Formula, Symmetry, System, experiment, Method, Remark, Result
α-ditantalum carbide, -, at 9 GPa, -, PBEsol, doubtful, unscreened plasma frequency along c 3.909 eV
AlB2-type ZrB2, P6/mmm, at 10 GPa, -, PBEsol, doubtful, unscreened plasma frequency along c 4.432 eV
LiGa, Fd-3m, "-3% biaxial strain in the (001) plane, other dimensions held", -, PBEsol, -, unscreened plasma frequency along c 2.944 eV; direction-averaged resistivity scaling figure of merit (ρ_0λ) 45.39 10⁻¹⁶ Ω m²; in-plane ρλ product 50.03 10⁻¹⁶ Ω m²; c-axis resistivity–mean free path product 38.29 10⁻¹⁶ Ω m²; strain energy per atom 9.395 meV per atom; average of the two in-plane principal stresses (tension taken as positive) -3.891 GPa
rock-salt yttrium monoselenide, "Fm-3m, No. 225", +2% biaxial strain in the (001) plane, -, PBE, -, unscreened plasma frequency along c 6.235 eV; direction-averaged resistivity scaling figure of merit (ρ_0λ) 11.07 10⁻¹⁶ Ω m²; in-plane ρλ product 11.26 10⁻¹⁶ Ω m²; c-axis resistivity–mean free path product 10.72 10⁻¹⁶ Ω m²
VNb2CN2, "P-6m2, No. 187", -, -, r2SCAN, doubtful, unscreened plasma frequency along c 1.614 eV
CuAl4, "I4/mmm, No. 139", -, -, r2SCAN, doubtful, unscreened plasma frequency along c 8.178 eV; c-axis resistivity–mean free path product 8.769 10⁻¹⁶ Ω m²
WC-type niobium mononitride, -, at 4.5 GPa, "NbN (Fm-3m): plasma energy 7.17 eV (film, 295 K, Drude-Lorentz fit to published optical spectra)", AM05, doubtful, unscreened plasma frequency along c 1.462 eV
TaCuNiAl, P4mm, -, -, PBEsol, doubtful, unscreened plasma frequency along c 4.895 eV
rhombohedral Sb, R-3m, at 1 GPa, -, PBEsol, -, unscreened plasma frequency along c 1.940 eV
Pt2Al3, "P-3m1, No. 164", "+3% biaxial strain in the (0001) plane, other dimensions held", -, PBEsol, doubtful, unscreened plasma frequency along c 4.305 eV
AgAlSi, P4/nmm, -, -, PBEsol, doubtful, unscreened plasma frequency along c 4.131 eV
TiAgPt2, "P-6m2, No. 187", on the lattice of TiAgAl2, -, PBEsol, -, unscreened plasma frequency along c 3.116 eV; direction-averaged resistivity scaling figure of merit (ρ_0λ) 8.559 10⁻¹⁶ Ω m²; in-plane ρλ product 6.613 10⁻¹⁶ Ω m²; c-axis resistivity–mean free path product 20.81 10⁻¹⁶ Ω m²